[SevenNet-l3i5 (machine-learned potential)] GaAlO₃ [R3̄c]: average volume per atom = 9.5 A^3/atom
[PET-OMat-S (machine-learned potential)] ordered Ta₀.₂Nb₀.₈N [P6̄m2]: E_f = -1.16 eV per atom
[AM05] defect chalcopyrite ZnGa2S4 [I-4], +2% biaxial strain in the (001) plane: hole effective mass (harmonic mean over directions) = 0.482 m_e, elastic strain energy = 3.191 meV per atom, direction-averaged in-plane stress σ_ip (positive for tension) = 1.243 GPa
[DFT (PBEsol)] Fe₃Co₂Ni [P4/mmm]: unit-cell edge length a = 2.849 angstrom, c-axis lattice parameter = 8.200 angstrom, volumetric mass density = 8.584 g/cm3, mean nearest-neighbour (NN) spacing = 2.430 angstrom
[DFT-LDA] NbTaCSi [R3m], constrained to the HfTaCSi lattice: electronic DOS in a window of about ±0.2 eV centered on the Fermi energy = 0.691 states/eV per atom, average Fermi velocity = 4.871 10⁵ m/s
[CHGNet 0.3.0 (machine-learned potential)] Ta₅SbAs₃ [Cm], +2% (001) biaxial strain, out-of-plane dimension fixed: elastic strain energy = 7.145 meV per atom, direction-averaged in-plane stress σ_ip (positive for tension) = 2.759 GPa
[r2SCAN+D3(BJ)] ZrSnSSe₃ [P3m1]: hole effective mass (harmonic mean over directions) = 0.970 m_e
[MACE-MPA-0 (machine-learned potential)] Nb₆InSi [Pm3̄]: E_f = -0.18 eV per atom
[MACE-MPA-0 (machine-learned potential)] NaCl-type FeN (remark: not the ground state): incompressibility = 86 GPa; vs expt.: FeN (P63/mmc): bulk modulus 198 GPa (synchrotron powder XRD in a diamond anvil cell)
[DFT (PBEsol)] Zr2VWSe8, sheet (remark: not the ground state): unit-cell edge length a = 7.016 angstrom, lattice parameter b = 12.13 angstrom, mean nearest-neighbour (NN) spacing = 2.553 angstrom, out-of-plane distance between the outermost atoms = 3.325 angstrom, shortest bond length from V to its first coordination sphere = 2.524 angstrom, longest V bond length in the first coordination shell = 2.527 angstrom
[PET-OMAD-S (machine-learned potential)] La₂Ag₄ZnPb [R3̄m]: average volume per atom = 22.6 A^3/atom
[PBE+D3(BJ)] 1T-HfS2 [P-3m1], +1% biaxial strain in the (0001) plane: elastic strain energy = 2.114 meV per atom, direction-averaged in-plane stress σ_ip (positive for tension) = 1.646 GPa